Calculated properties

SevenNet-0 (machine-learned potential) predicts that CeNiAs [#194] (remark: without LO-TO splitting) has a top zone-centre optical mode of 249 cm-1.

HSEsol predicts that S substituting for P (site 1 of 3) in Al2PAs [Pm] (16.7% S) (remark: doubtful) has a net magnetic moment of the simulation cell (spin only) of 0.000 μB and a largest local magnetic moment (spin contribution) of 0.000 μB.

In experiments on Si (diamond cubic, Fd-3m), the band gap is 1.1 eV. DFT (PBEsol) gives Si [C2/m] a calculated maximum bandgap in the neighbourhood of the Fermi energy of 0.245 eV.

DFT (r2SCAN) predicts that the (11-20) surface of ScInN2 [R-3m] (9.9 Å film) has an electron affinity of 3.76 eV.

DFT (PBEsol) predicts that a neutral vacancy on the silicon sublattice (VSi) (site 2 of 2) in ordered Ge0.25Si0.75O2 [#5] (relative to the pure elements, supercell of 24 atoms) has an E_f of 15.39 eV.

DFT (PBE) predicts that ordered Ga0.25Al0.75Sb(11-20) surface [#160] (film thickness 4.4 Å) has a calculated bandgap energy of 1.35 eV.

DFT (r2SCAN) predicts that Zr2NbMoC4 [#12] has a near-Fermi-level density of states (DOS, window half-width ≈ 0.4 eV) of 0.341 states/eV per atom.

PBEsol+D3 predicts that a neutral vacancy on the phosphorus sublattice (VP) (site 2 of 2) in MgSiP2O8 [#38] (24-atom simulation cell) has a calculated maximum bandgap in the neighbourhood of the Fermi energy of 3.225 eV and a calculated energy separation between the highest filled and lowest empty states of 0.000 eV.

DFT (LDA) gives a neutral Sn vacancy in SnSiGe2 [R3m] (28-atom cell) a near-Fermi-level density of states (DOS, window half-width ≈ 0.4 eV) of 0.254 states/eV per atom.

DFT (PBEsol) gives Pb4CdSTe4(11-20) surface [#160] (film thickness 8.8 Å) an electron affinity of 3.85 eV.

LAK predicts that ordered In0.5Ga0.25Al0.25As(010) surface [#8] (film thickness 4.2 Å) has a valence band maximum below the vacuum level of 5.50 eV.

DFT (PBE) predicts that the (100) surface of Ni2InSb [Pmn21] (3.8 Å film) has a γ_surf of 0.82 J m⁻².